Computed values

We ran PBEsol on ordered Ga0.2Al0.8N (space group I4/m) (uniaxial strain ε = -4.5% along [100]) and found that its calculated band gap is 3.2 eV.
We ran r2SCAN+D3(BJ) on ordered Hf0.5Zr0.5Se0.5Te2.5 (space group Pm) and found that its calculated band gap is 0.0 eV.
We ran DD-RSH-CAM on CaF2 (space group P63/mmc) (pressure: 12 GPa) and found that its calculated band gap is 12.3 eV. When CaF2 (Fm-3m) at ambient pressure is measured, the band gap is 12.0 eV (298 K).
We ran PBEsol+D3 on 4H-SnS2 (space group P63mc) and found that its calculated band gap is 1.3 eV. In the lab, it shows a band gap of 2.22 eV (4-layer polytype, optical absorption).
When ordered Na0.25Li0.75AuBr2 (space group R-3m) ((0001)-plane biaxial strain: +2.4%) is calculated with HSE06, the calculated band gap is 4.1 eV.
We ran HSEsol+SOC on TiNbSb (space group I4/mmm) and found that its calculated band gap is 0.0 eV.
We ran r2SCAN on quaternary Heusler MnFeCoGa (space group F-43m) (+0.75% biaxial strain in the (001) plane) and found that its calculated band gap is 0.0 eV.
When MgCo2AsP (space group Cm) is calculated with HISS, the calculated band gap is 0.0 eV.
When ordered AlP0.25As0.25Sb0.5 (space group I-42m) is calculated with LAK, the calculated band gap is 1.6 eV.
We ran sX-LDA on CsKLaBiS4 (space group P2/m) and found that its calculated band gap is 2.3 eV.
When rocksaline MgMoN2 ([11-20]–[0001] shear strain: +1.5%) is calculated with HSE06, the calculated band gap is 1.2 eV.
We ran HSE06 on LaFeO3 (space group R-3c) (remark: doubtful) and found that its calculated band gap is 1.2 eV.